First-principles data

DD-r2SCANH with spin-orbit coupling run on Cu2 Mg1 S2 Se2 Si1 (space group C2) finished: DD-r²SCANH Eg(min. direct) − Eg(fundamental) = 0.00 eV
r²SCAN run on Ruddlesden-Popper Ba2ZrO4 (space group I4/mmm) finished: hydrogenic acceptor level depth EA − EV = 65.1 meV, aB* of a hydrogen-like acceptor = 3.5 angstrom, total (electronic + ionic) dielectric constant ε0 for screening of a point charge = 34.0
r2SCAN+rVV10 run on P4 Th1 Y3 (space group Cmmm) finished: V/N = 23.4 A^3/atom
DD-r2SCANH with spin-orbit coupling run on Ba2Cu2Cd2S5 (space group C2/m) finished: DD-r²SCANH Eg(min. direct) − Eg(fundamental) = 0.00 eV
the study of adsorption in HSE06 (starting from r2SCAN's structures) run on Mn1 Os1 Ta2(110) surface (space group Fm-3m) finished: HSE06 adsorption energy of H = -1.077 eV
G0W0 with the Bethe-Salpeter equation (from r2SCAN) run on SrBi2O4 (space group C2/m) finished: lowest zero-momentum exciton energy EX (G0W0/BSE) = 3.94 eV, calculated exciton binding energy included in the optical gap = 0.38 eV
r²SCAN run on As2 Ba1 Ge1 O8 (space group C2/m) finished: calculated bandgap = 3.86 eV
HSE06, as a correction to r2SCAN+rVV10 run on Gd2HgO4 (space group C2/m), (100) surface finished: HSE06 depth of the valence band maximum below the vacuum level = 7.03 eV, EA (HSE06, most stable surface) = 3.33 eV
derived from a search for surface states (r2SCAN) run on Mg5 O6 Zn1 (space group C2/m) (remark: may differ on a face or cut of like energy) finished: fraction of the bulk semilocal band gap retained at the surface = 80 %
r²SCAN run on Sr2VCl6 (space group P21/c) finished: V/N = 25.3 A^3/atom
HSE06 run on HgCd4S5 (space group R3m) finished: calculated bandgap = 1.54 eV
PBEsol run on Ca3 Ge4 Ir4 (space group I-43m) finished: shear elastic modulus = 43 GPa, tensile modulus = 116 GPa
r²SCAN run on Ni2 Te3 V1 (space group P6_3/mmc) finished: incompressibility = 61 GPa
r2SCAN+rVV10 run on As1 Ca1 S3 (space group C2/m) finished: ρ = 2.78 g cm⁻³, signed distance to the hull of all other phases (positive above) = 96 meV atom⁻¹, cohesive energy = 3.89 eV/atom
r²SCAN run on Ba3 Bi2 O6 (space group I4/mmm) finished: ρ = 7.23 g cm⁻³, signed distance to the hull of all other phases (positive above) = 42 meV atom⁻¹, cohesive energy = 4.70 eV/atom
r²SCAN run on Ag2 Cu1 Na1 Te2 (space group C2/m) finished: ΔHf = -0.33 eV/atom
r²SCAN run on O8 Sn1 Zr3 (space group P-1) finished: ρ = 6.08 g cm⁻³, signed distance to the hull of all other phases (positive above) = 41 meV atom⁻¹, cohesive energy = 6.82 eV/atom
PBEsol run on Ti3 Zr1 (space group P6_3/mmc) finished: incompressibility = 112 GPa
r²SCAN run on PaFeAl (space group C2/m), (100) surface, no spin finished: E_surf = 1.45 J/m²
r2SCAN+U, scaled to measurement run on Li2Mg2Si4O11 (space group P-1) finished: Mn²⁺ luminescence energy from r2SCAN+U = 1.82 eV
r²SCAN run on Ba4 Lu6 O13 (space group Iba2) finished: calculated bandgap = 2.56 eV
r²SCAN run on Si1 Zr3(201) surface (space group P4_2/n) finished: electron work function = 3.46 eV
r²SCAN run on Ag2CdSiTe4 (space group I-4) finished: magnetization M = 0.00 Bohr magnetons per atom
QSGW run on Cd1 Ge1 Se4 Tl2 (space group I-42m) finished: calculated bandgap = 1.92 eV [experiment: band gap 1.71 eV (tetragonal)]
HSE06 run on S1 Se1 Tl2 (space group Fmmm) finished: calculated bandgap = 0.69 eV
r²SCAN run on Ba3NiTa2O9 (space group P-3m1) finished: V/N = 13.6 A^3/atom [experiment: volume 13.53 Å³/atom (diffraction)]
HSE06 run on B2 Cd3 O6 (space group P-1) finished: calculated bandgap = 3.39 eV
HSE06 run on Zn3O(SO4)2 (space group Cmcm) finished: calculated bandgap = 5.60 eV
r²SCAN run on As2 Mg2 Zn1 (space group P3m1) finished: V/N = 20.0 A^3/atom
r²SCAN run on Ni3Zn (space group Pm-3m), (110) surface finished: electron work function = 4.39 eV
r²SCAN run on ErAgTe2 (space group P3m1), (10-12) surface finished: E_surf = 0.31 J/m²
r2SCANh run on Cd1 Hg4 Mg8 S16 Zn3 (space group I-4m2) finished: calculated band gap in the presence of spin-orbit coupling = 2.73 eV, ρ = 4.13 g cm⁻³, signed distance to the hull of all other phases (positive above) = 29 meV atom⁻¹